{"formula": "Y5GeSi2", "sg": "#140", "xc": "r2SCAN", "volume [Å³ per atom]": 24.5}
{"formula": "LiCuIn2Te4", "sg": "I-4", "xc": "HSE06+D3", "volume [Å³ per atom]": 29.8}
{"formula": "Zn3Al2S6", "sg": "#146", "xc": "r2SCAN+rVV10", "volume [Å³ per atom]": 20.4}
{"formula": "AgZn3GaS5", "sg": "#20", "xc": "HSE06", "volume [Å³ per atom]": 20.6}
{"formula": "Zr2ZnN", "sg": "#194", "xc": "r2SCAN", "volume [Å³ per atom]": 16.3}
{"formula": "ordered MgTe0.25S0.75", "sg": "#160", "xc": "r2SCAN+rVV10", "volume [Å³ per atom]": 24.9}
{"formula": "Mn3Co4Si", "sg": "I4/mmm", "xc": "r2SCAN", "volume [Å³ per atom]": 11.2}
{"formula": "LiCu2AsS4", "sg": "#121", "xc": "HSE06", "volume [Å³ per atom]": 19.1}
{"formula": "gamma-MoC", "xc": "r2SCAN", "volume [Å³ per atom]": 10.3}
{"formula": "AgBi2Se3Cl", "sg": "P21/m", "xc": "r2SCAN+rVV10", "volume [Å³ per atom]": 25.4, "experiment": "volume = 25.25 Å³/atom (diffraction)"}
{"formula": "Cd2SiTe4", "sg": "#82", "xc": "vdW-DF3-opt2", "volume [Å³ per atom]": 32.1}
{"formula": "Na2Sr2Si5O13", "sg": "#2", "xc": "r2SCAN", "volume [Å³ per atom]": 13.6}
{"formula": "Ni3Sn-type La3Al", "xc": "r2SCAN", "volume [Å³ per atom]": 30.9}
{"formula": "Ti3C2P", "sg": "P63/mmc", "xc": "r2SCAN", "volume [Å³ per atom]": 11.8}
{"formula": "Ce2O2(CN2)", "sg": "#164", "xc": "r2SCAN", "volume [Å³ per atom]": 16.0}
{"formula": "CuAl5", "sg": "Cmcm", "xc": "r2SCAN", "volume [Å³ per atom]": 15.9}